SevenNet-0 (machine-learned potential) predicts that Ca2Al3GaB4O14 in R3 has a V/N of 13.6 A^3/atom.

rev-vdW-DF2 predicts that ScB3N4 in Cm (remark: doubtful: the gap is so narrow that the bands may be inverted) has a conduction-band effective mass of 0.45 m_0.

DFT (PBEsol) predicts that SmCsSe2 in R-3m has a minimum optical phonon frequency ω_min at the Γ point (imaginary modes negative) of 53.23 cm^-1.

r2SCAN meta-GGA predicts that Ru5Pt4 in I4/mmm ([110] axis strained uniaxially by +2%) has a unit cell dimension a of 8.240 Å, a lattice parameter c of 3.814 Å, a ρ_calc of 16.49 g/cm^3, a ⟨d_NN⟩ of 2.660 Å, a minimum first-shell distance around Pt of 2.670 Å and a longest center-to-vertex distance in the Pt coordination polyhedron of 2.892 Å.

DFT (PBEsol) predicts that Ta3V2CN4 in P3m1 has a compression modulus of 339 GPa.

DFT-LDA gives SrIrRhO6 in P312 a total magnetic moment per atom of 0.17 Bohr magnetons per atom.

r2SCAN+D3(BJ) gives GaSb3S3Te3 in Pm ([010] axis strained uniaxially by -1.5%) (remark: doubtful) a k (589 nm) of 2.894.

SevenNet-0 (machine-learned potential) predicts that Y2FeAu in P4/mmm ((001) biaxial strain, ε = -0.75%) has an energy relative to the unstrained structure of 0.589 meV per atom and an average in-plane stress (σ_xx + σ_yy)/2 (tensile > 0) of -0.555 GPa.

TASK predicts that SeOF2 in Pca21 has a calculated smallest direct gap of 5.326 eV.

rVV10 predicts that C12H8N2O4 in P-1 has a shear modulus (VRH average) of 14.14 GPa, an aggregate Young's modulus Y (VRH) of 36.57 GPa and a VRH Poisson's ratio of 0.293.

Experimentally, unstrained C9H5N (P-1) has a volume of 11.57 Å³/atom (173 K, diffraction). rVV10 predicts that C9H5N in P-1 (+3% biaxial strain in the (010) plane) has a V/N of 11.3 A^3/atom.

DFT (PBEsol) predicts that CaBrCl in Cmmm has a V/N of 30.2 A^3/atom.